Computed values

an optimally tuned hybrid with spin-orbit coupling predicts that SrBi2O6 (space group P-31m) has a calculated VBM–CBM gap of 3.28 eV. As measured, it has an optical gap of 2.0 eV (diffuse reflectance).

r²SCAN+rVV10 gives Na3Ti2Si2O8(PO4) (space group Cc) a calculated VBM–CBM gap of 3.37 eV.

DD-r²SCANH with spin-orbit coupling predicts that CuZn3InS5 (space group C2221) has a calculated VBM–CBM gap of 2.26 eV.

G0W0 with spin-orbit coupling gives Ag2HgGeSeS3 (space group Cm) a calculated VBM–CBM gap of 0.99 eV.

DFT-HSE06 predicts that WCd$_3$Zn$_4$Sn$_8$Sb$_{16}$ (space group I$\bar{4}$, No. 82) has a calculated VBM–CBM gap of 0.18 eV.

DFT-HSE06 gives PtTh4Te4 (space group P4/mcc) a calculated VBM–CBM gap of 0.00 eV.

DFT-HSE06 gives VGa$_{15}$Bi$_8$P$_8$ (space group C2, No. 5) a calculated VBM–CBM gap of 0.91 eV.

r²SCAN+rVV10 predicts that Ca$_3$Bi$_2$Se$_6$ (space group R$\bar{3}$m, No. 166) has a calculated VBM–CBM gap of 1.25 eV.

DFT-HSE06 predicts that ZnBeSe$_2$ (space group I$\bar{4}$2d, No. 122) has a calculated VBM–CBM gap of 3.58 eV.

r²SCAN+U predicts that LuTi$_7$V$_{16}$O$_{32}$ (space group I$\bar{4}$2m, No. 121) has a calculated VBM–CBM gap of 0.00 eV.

r²SCAN+rVV10 gives sinhalite (MgAlBO$_4$) a calculated VBM–CBM gap of 7.21 eV.

DD-RSH-CAM with spin-orbit coupling predicts that AgCd$_2$InSe$_4$ (space group I$\bar{4}$2m, No. 121) has a calculated VBM–CBM gap of 1.54 eV.

GW (G₀W₀@r²SCAN) predicts that Pb16Ti7SiO32 (space group Cm) (start: r²SCAN) has a calculated VBM–CBM gap of 4.10 eV.

DFT-HSE06 gives Rb$_2$LiVO$_4$ (space group Cmc2$_1$, No. 36) a calculated VBM–CBM gap of 5.63 eV. Experiment gives it an optical gap of 3.8 eV (at an unstated temperature, by diffuse reflectance, on a polycrystalline sample).

G0W0 with spin-orbit coupling predicts that Ba$_2$SnTe$_3$ (space group C2/c, No. 15) has a calculated VBM–CBM gap of 2.58 eV.

DFT-HSE06 gives CaBiO3 (space group R3) a calculated VBM–CBM gap of 2.86 eV.